Calculated properties

crystal & space group & system & functional & remark & result & measured \\
\hline
VHfCN & P4/mmm & - & MS2 & - & density of states N(E) averaged over approximately EF ± 0.2 eV 0.603 states/eV per atom; mean carrier speed at the Fermi energy 4.501 10⁵ m/s & - \\
Co5PtNi4 & No. 156 & - & DFT (PBEsol) & - & density of states N(E) averaged over approximately EF ± 0.2 eV 1.048 states/eV per atom; spin polarization around the Fermi energy -68.54 %; max. atomic spin moment ms 1.760 μB & - \\
Cr2Te3 & R-3 & -0.5% biaxial strain in the (11-20) plane & DFT (PBEsol) & - & net magnetic moment μ 1.21 μ_B/atom & unstrained Cr2Te3 (P-31c): net moment = 0.8 μB/atom (from magnetisation measurements) \\
NaLiTa2O6 & No. 155 & - & DFT (PBEsol) & doubtful & electron effective mass 0.57 m_e & - \\